Ca5V3O13 (P63/m) by DFT (r2SCAN) → average volume per atom 13.8 Å3/atom
CuZn₇In₁₆O₃₂ (P4̄3m) by r2SCANh → average volume per atom 12.6 Å3/atom
CuC₂N₄H₃ (P2₁/c) by r2SCAN+rVV10 → average volume per atom 9.0 Å3/atom; vs experimental value: volume = 9.71 Å³/atom (293 K, diffraction)
Ca₇NiSc₁₆Se₃₂ (C2/m) by DFT (r2SCAN) → average volume per atom 25.0 Å3/atom